Calculated properties

Sc3Ti3P2As3Sb (Cm) by HSE12s -> theoretical Eg 0.0 eV
Au2HgSiS3Se (Cm) by r2SCAN meta-GGA (remark: without LO-TO splitting) -> highest phonon wavenumber at q = 0 (without LO–TO splitting) 505 cm-1
CaLiBi (P63/mmc) by rev-vdW-DF2 (remark: without LO-TO splitting) -> highest phonon wavenumber at q = 0 (without LO–TO splitting) 380 cm-1
CrZn (P4/nmm), spins parallel by DFT (PBEsol) -> magnetization M 0.0 μB/atom
GePb3 (Pmmn) by TASK -> average DOS within approximately ±0.2 eV of the Fermi level 0.197 states/eV per atom
SrGeF6 (Fm-3m) by DFT (PBEsol) -> shear modulus (VRH average) 20.10 GPa, Hill-averaged Young's modulus 53.72 GPa, C11 143.3 GPa, C12 10.30 GPa, C44 6.27 GPa
LiAg3C4N4S4 (P1) by PET-OMAD-S (machine-learned potential) -> shear modulus (VRH average) 9.50 GPa, Hill-averaged Young's modulus 24.92 GPa, Poisson's ratio (Voigt–Reuss–Hill average) 0.311, longitudinal sound velocity vl (polycrystalline) 3.223 km s⁻¹, aggregate shear-wave velocity VS 1.686 km s⁻¹, Debye characteristic temperature from elastic data 216.4 K
Ga2Al2BAs5 (P1), P1 order with 53% unlike pairs by HSE06 hybrid DFT -> volume per atom 21 Å³ per atom
Mg3Zn3Se5Te (P3m1) by DFT-LDA (remark: doubtful: it includes the strain energy of another functional's geometry) -> formation enthalpy -0.8 eV per atom
CaSb4 (P2_1/c) by HSE06 hybrid DFT -> theoretical Eg 0.7 eV
Mg2AgGaTe3Se (P1) by DFT (PBEsol) -> volume per atom 30 Å³ per atom
Zn2AgS4 (Fd-3m) by r2SCAN meta-GGA -> volumetric mass density 4.522 g/cm^3, average nearest-neighbor distance 2.421 Å, lattice constant a 10.25 Å, average Zn-site bond length (6 nearest neighbors) 2.461 Å
MoN (Pm-3m) by SevenNet-0 (machine-learned potential) -> Debye characteristic temperature from elastic data 486.7 K
Li8SnGeO8 (Amm2), +4.5% shear strain between [010] and [001] by PBEsol+D3(BJ) -> direction-averaged hole mass mh (harmonic mean) 1.530 m_e
Na2O (Fd-3m), (111)-plane biaxial strain: +1% by HSE06 hybrid DFT -> volume per atom 41 Å³ per atom [experiment: unstrained Na2O (Fm-3m): volume 14.25 Å³/atom (diffraction)]
B4SbAsP2 (Pm) by r2SCAN meta-GGA -> volume per atom 14 Å³ per atom
SrLi2Au2Al2 (R-3m) by r2SCAN meta-GGA -> formation enthalpy -0.5 eV per atom
C10H8N2S (P-1) by r2SCAN+D3(BJ) -> wavenumber of the lowest-lying optical phonon at the Brillouin zone centre (negative if imaginary) 57.87 cm-1
RbSmO2 (R-3m), -0.75% uniaxial strain along [0001] by DFT (PBEsol) -> lattice constant a 3.562 Å, c-axis lattice parameter 19.13 Å, volumetric mass density 6.347 g/cm^3, average nearest-neighbor distance 2.489 Å, minimum first-shell distance around Sm 2.350 Å, d_max from Sm to its first coordination shell 2.350 Å [experiment: unstrained RbSmO2 (R-3m): a = 3.595, c = 19.55 Å (diffraction)]
α-MoB2 (P6/mmm) by r2SCAN meta-GGA -> C13 235.4 GPa, C33 400.3 GPa, C44 158.5 GPa, Poisson's ratio (Voigt–Reuss–Hill average) 0.268, longitudinal sound velocity vl (polycrystalline) 8.554 km s⁻¹, aggregate shear-wave velocity VS 4.818 km s⁻¹
BaSrHgSi (F-43m) by DFT (PBEsol) (remark: without LO-TO splitting) -> highest phonon wavenumber at q = 0 (without LO–TO splitting) 150 cm-1
Sr2Zn4GeSi3 (P-4m2) by PET-MAD-S 1.6 (machine-learned potential) -> wavenumber of the lowest-lying optical phonon at the Brillouin zone centre (negative if imaginary) 45.11 cm-1
AlInSi2Te6 (P312) by rev-vdW-DF2 -> formation enthalpy -0.2 eV per atom
Ag3Cu5 (P2/m), (001)-plane biaxial strain: +3% by M06-SX (remark: doubtful: the k-mesh, or the interpolation on it, may be too coarse) -> average DOS within approximately ±0.2 eV of the Fermi level 0.206 states/eV per atom